DFT results

Experimentally, B2 Na3 O6 Pr1 (P21/c) has a volume of 12.51 Å³/atom (293 K, diffraction). DFT (r2SCAN) gives B2 Na3 O6 Pr1 (space group P2$_{1}$/c, monoclinic) a volume of 12.4 Å³/atom.
DFT (r2SCAN) predicts that Hf6 Mn1 Zn5 (space group Immm, orthorhombic) has a colour CIELAB (L*) of 79, a colour CIELAB (a*) of -1, a colour CIELAB (b*) of 2 and a colour CIELAB (C*) of 2.